Compound	Space group	System	Theory	Result	measured
9R copper	-	-	r²SCAN	volume 11.5 Å^3/atom	Cu (Fm-3m): volume 11.81 Å³/atom (diffraction)
Mo2NbReSe8	Pmm2, orthorhombic	+3% biaxial strain in the (010) plane	r2SCAN+rVV10	lattice parameter along the a axis 3.471 Å; b lattice parameter 12.60 Å; length of lattice vector c 5.963 Å; mass per unit volume 7.022 g/cm³; mean nearest-neighbor separation 2.547 Å; minimum first-shell coordination distance d_min of Nb 2.589 Å	-